{"formula": "Ti5Ir", "sg": "P4/mmm", "xc": "MS-B86bl", "remark": "doubtful: it includes the strain energy of another functional's geometry", "heat of formation [eV/atom]": -0.32}
{"formula": "NbCo6Mo", "sg": "P4/mmm", "xc": "SevenNet-l3i5 (machine-learned potential)", "c44 [GPa]": 92.74, "Poisson's ratio (Hill)": 0.371}
{"formula": "WV2O6", "sg": "#136", "case": "-1.5% strain applied along the [100] axis", "xc": "PBEsol", "density of states within about 0.4 eV of the Fermi energy [states/eV per atom]": 0.562, "spin polarization P close to the Fermi level [%]": 47.07, "largest on-site spin moment [μ_B]": 1.284, "E_strained − E_unstrained [meV per atom]": 1.032, "uniaxial stress (tension positive) [GPa]": -2.117, "experimental value": "unstrained WV2O6 (P42/mnm): ordered moment 0.9 μB (for V, neutron powder diffraction)"}
{"formula": "L12 CoPt3", "case": "ferromagnetic alignment", "xc": "r²SCAN", "atomic volume [Å³/atom]": 14.5, "experimental value": "CoPt3 (Pm-3m): volume 14.06 Å³/atom (diffraction)"}
{"formula": "Pd7Al3", "sg": "#12", "xc": "r2SCAN+SOC", "remark": "doubtful: it includes the strain energy of another functional's geometry", "heat of formation [eV/atom]": -0.76}
{"formula": "thiocarbamide", "sg": "#14", "case": "at a pressure of 2 GPa", "xc": "r2SCAN+D3(BJ)", "atomic volume [Å³/atom]": 10.4, "experimental value": "CH4N2S (P21/c) at ambient pressure: volume 11.88 Å³/atom (diffraction)"}
{"formula": "B4N2PAs", "sg": "Cm", "xc": "MACE-MPA-0 (machine-learned potential)", "bulk elastic modulus [GPa]": 198}
{"formula": "H6NiO3F3", "sg": "#160", "xc": "PET-OMat-S (machine-learned potential)", "atomic volume [Å³/atom]": 8.8}
{"formula": "SrMoF6", "sg": "#12", "xc": "r²SCAN", "density of states within about 0.2 eV of the Fermi energy [states/eV per atom]": 0.690, "spin polarization P close to the Fermi level [%]": 100, "largest on-site spin moment [μ_B]": 1.732}
{"formula": "Y3TaO7", "sg": "#63", "case": "-1% equibiaxial strain in (010)", "xc": "r²SCAN", "harmonic average of the effective mass of holes over crystal directions [m0]": 1.746, "E_strained − E_unstrained [meV per atom]": 3.042, "mean biaxial stress (tension positive) [GPa]": -3.463}
{"formula": "Cu2CrSe4", "sg": "#5", "xc": "mBEEF", "calculated energy band gap [eV]": 0.00}
{"formula": "Ge3SbO4F3", "sg": "#1", "case": "fixed Ge3PO4F3 cell", "xc": "PBEsol", "harmonic average of the effective mass of holes over crystal directions [m0]": 3.417}
{"formula": "YFeZn5", "sg": "#123", "xc": "r²SCAN", "remark": "not the ground state", "net magnetization [μB/atom]": 0.00}
{"formula": "GeIF3", "sg": "#36", "case": "at a pressure of 3 GPa", "xc": "r2SCAN+D3(BJ)", "electron band mass [m0]": 0.53}
{"formula": "ordered Cd0.25Zn0.75O", "sg": "#166", "case": "+2% equibiaxial strain in (0001)", "xc": "r²SCAN", "atomic volume [Å³/atom]": 10.8}
{"formula": "phosphorus(III) fluoride", "sg": "#40", "xc": "LDA", "remark": "doubtful", "harmonic average of the effective mass of holes over crystal directions [m0]": 6.261}
{"formula": "Rb2KI3Br6", "sg": "#12", "xc": "PBEsol", "electron band mass [m0]": 0.73}
{"formula": "W4C3", "sg": "R-3m", "case": "on the lattice of V4C3", "xc": "PBEsol", "c33 [GPa]": 958.9, "c44 [GPa]": 325.8, "Poisson's ratio (Hill)": 0.336, "polycrystalline longitudinal sound velocity [km/s]": 7.284, "transverse wave speed c_T in a polycrystalline solid [km/s]": 3.620, "elastic Debye temperature θ_D [K]": 570.5}
{"formula": "Fe3Al2Si", "sg": "#164", "case": "-1% equibiaxial strain in (0001)", "xc": "PBEsol", "remark": "doubtful", "E_strained − E_unstrained [meV per atom]": 3.432}
{"formula": "ZrTiV3Fe", "sg": "#160", "xc": "RPA@r2SCAN", "heat of formation [eV/atom]": -0.13}
{"formula": "barium zirconium oxide", "sg": "#140", "xc": "GW (G0W0@r2SCAN)", "calculated energy band gap [eV]": 4.95, "experimental value": "BaZrO3 (perovskite, Pm-3m): band gap 5.0 eV (powder, optical spectroscopy)"}
{"formula": "Cu5Al6", "sg": "#71", "xc": "rev-vdW-DF2", "remark": "doubtful: it includes the strain energy of another functional's geometry", "heat of formation [eV/atom]": -0.15}
{"formula": "Y6P3As2Bi", "sg": "#12", "xc": "BEEF-vdW", "calculated energy band gap [eV]": 0.00}
{"formula": "Mg3SnSi2O8", "sg": "#12", "case": "+1% equibiaxial strain in (100)", "xc": "HSE06", "calculated direct band gap [eV]": 3.602, "E_strained − E_unstrained [meV per atom]": 1.310, "mean biaxial stress (tension positive) [GPa]": 1.955}
{"formula": "8H-ZnS", "sg": "P63mc", "case": "+2.4% biaxial strain in the (11-20) plane", "xc": "PBEsol", "electron band mass [m0]": 0.16, "experimental value": "unstrained ZnS (hexagonal (C6v)): electron mass 0.28 m_e (single crystal)"}
{"formula": "Au2CuPbTe4", "sg": "#121", "xc": "PBEsol", "bulk elastic modulus [GPa]": 55}
{"formula": "K2TeBr4I2", "sg": "#12", "xc": "PBEsol", "remark": "without LO-TO splitting", "maximum zone-center phonon frequency (no LO-TO splitting) [1/cm]": 190}
{"formula": "Ga2Se2S", "sg": "#160", "xc": "TASK", "remark": "doubtful: the cells may differ in a second way, such as a distortion that only some of them made, so their differences needn't come from the stated change", "electron band mass [m0]": 0.36}
{"formula": "IrCuAl2", "sg": "#67", "case": "at a pressure of 1.5 GPa", "xc": "r2SCAN+SOC", "density of states within about 0.2 eV of the Fermi energy [states/eV per atom]": 0.076}
{"formula": "MgCdHg2Te4", "sg": "#156", "xc": "vdW-DF3-opt1", "calculated energy band gap [eV]": 0.00}
{"formula": "Ti3V3Ir2", "sg": "R32", "xc": "OFR2", "remark": "doubtful: it includes the strain energy of another functional's geometry", "heat of formation [eV/atom]": -0.55}
{"formula": "Cs2NaYbCl6", "sg": "#225", "xc": "SevenNet-0 (machine-learned potential)", "atomic volume [Å³/atom]": 32.7}